First-principles data

crystal & space group & system & experiment & functional & volume [Å³/atom] \\
\hline
hexagonal close-packed Li & - & +2% uniaxial strain along [11-20] & unstrained Li (P63/mmc): volume = 21.34 Å³/atom (78 K, diffraction) & optB88-vdW & 19.8 \\
Mn$_3$Sn & P6$_3$/mmc & +0.8% biaxial strain in the (0001) plane & - & DFT (PBEsol) & 13.4 \\
C$_2$LuNb & R$\bar{3}$m & - & - & DFT (PBE) & 12.5 \\
dyscrasite (Ag$_3$Sb) & Pmm2 & - & volume = 18.93 Å³/atom (diffraction) & r2SCAN meta-GGA & 19.7 \\
ordered In$_{0.8}$Al$_{0.2}$P & Imm2 & - & - & PET-OMat-S (machine-learned potential) & 25.2 \\
Heusler Co$_2$GaMn & Fm$\bar{3}$m & at 4 GPa & - & MACE-MPA-0 (machine-learned potential) & 11.6 \\
As$_6$Ga$_2$In$_5$P & R3m & - & - & PET-OMAD-S (machine-learned potential) & 26.3 \\
AsGePd & F$\bar{4}$3m & - & - & DFT (PBE) & 19.3 \\